* As1 Na6 P1 S4 Se4 (P1), +0.5% biaxial strain in the (001) plane: PET-OMAD-S+D3(BJ) (machine-learned potential) cell volume per atom 21.0 Å³/atom
* ordered Cs0.5Na0.5GeBr3 (Pm): r2SCAN+D3(BJ) (remark: doubtful) orientationally averaged effective hole mass (harmonic average) 1.976 m_e
* Li8VO6 (R-3): GGA-PBEsol unit cell dimension a 5.318 Å, lattice constant c 14.80 Å, theoretical density 2.783 g/cm3, average distance from each atom to its closest neighbor 1.911 Å
* Ga2 Nb3 (P4/mbm): GGA-PBE cell volume per atom 17.0 Å³/atom; vs experimental value: volume 16.77 Å³/atom (diffraction)